Computed values

Crystal, Symmetry, Case, Theory, Remark, ω_max(Γ) [cm⁻¹], observed
HfSe₂, P2₁/c, ε_biax = -2% in the (100) plane, r2SCAN, without LO-TO splitting, 252, -
Al3P2As, I-4m2, -, MACE-MPA-0 (machine-learned potential), without LO-TO splitting, 428, -
WSSe, P-3m1, +1.5% biaxial strain in the (0001) plane, PBE+D3(BJ), without LO-TO splitting, 415, "WSSe (Janus 2H-type monolayer, P3m1): highest zone-centre phonon = 423 cm⁻¹ (monolayer, 10 K, Raman)"
α-SnO, P4/nmm, "-2.25% biaxial strain in the (001) plane, other dimensions held", PBE+D3(BJ), without LO-TO splitting, 490, -
TiNbMo2, Imm2, -, PET-OMat-S (machine-learned potential), without LO-TO splitting, 248, -
Y₃Sc₂AlN₆, P3m1, -, PET-OMat-S (machine-learned potential), without LO-TO splitting, 612, -
GeSi2, P-3m1, -2% biaxial strain in the (0001) plane, r2SCAN, without LO-TO splitting, 511, -
Cs₂IBr, Fm3̄m, ε_biax = +1.6% in the (001) plane, LDA, without LO-TO splitting, 78, -